DFT results

compound & symmetry & system & method & remark & result & measured \\
\hline
MgTe & Pmmn & (010) surface, 21.0 Å film & HISS+SOC & - & E$_{vac}$ − E$_{CBM}$ 3.0 eV & - \\
rocksalt NbC & - & - & PBEsol+SOC & - & calculated electronic band gap 0.0 eV & band gap 0 eV (a metal, no gap) \\
ordered Ta$_{0.875}$Nb$_{0.125}$ & I4/mmm & zirconium dopant on a tantalum site (Zr$_\text{Ta}$) (site 1 of 3), x_Zr = 3.57% & HSE06 hybrid DFT & - & density of states within about 0.4 eV of the Fermi energy 1.119 states/eV per atom & - \\
(100) Cd$_{2}$OSe surface & Pnma & 15.0 Å thick film & HSE06 hybrid DFT & - & E$_{vac}$ − E$_{CBM}$ 4.5 eV & - \\
AgPd5InSb & I4mm & - & MS-PBEl & - & cell volume per atom 17 Å³/atom & - \\
Ba$_{2}$CaMoO$_{6}$ & C2/m & fluorine dopant on an oxygen site (F$_\text{O}$) (4-fold site), on 1 of 18 sublattice sites & r2SCAN meta-GGA & - & lattice parameter a 10.30 Å; length of lattice vector b 5.945 Å; c-axis length 5.926 Å; average nearest-neighbor distance at the doped site 2.236 Å; relative variation of the volume per atom 0.578 % & - \\
Hf$_{2}$VZn & P4/mmm & neutral zinc-on-hafnium antisite (Zn$_\text{Hf}$), supercell size: 32 atoms & PBEsol+DMFT & - & largest screened d-shell local moment in the paramagnetic phase 1.557 μB; largest instantaneous d-shell magnetic moment 2.359 μB & - \\
MgPtCuIn & F-43m & (110) surface, 4.5 Å film & r2SCAN meta-GGA & - & E$_{surf}$ 1.0 J m⁻² & - \\
ordered PbS$_{0.2}$Te$_{0.8}$ & Immm & - & GFN1-xTB (tight binding) & - & θ$_{D}$^el 245.2 K & - \\
(010) La$_{8}$CuSn$_{2}$ surface & P-1 & 6.4 Å thick film & HSE03 & doubtful: it includes the strain energy of another functional's geometry & E$_{surf}$ 0.8 J m⁻² & - \\
InSiTe$_{3}$ & - & ultrathin sheet & HSEsol & - & calculated largest energy gap near the Fermi level 1.448 eV; calculated energy gap between occupied and unoccupied states 1.448 eV & - \\
Hf5Al11 & P4mm & neutral H interstitial, 32-atom cell, Hf-rich & HSE06 hybrid DFT & doubtful: it includes the strain energy of another functional's geometry & E$_{form}$ 0.2 eV & - \\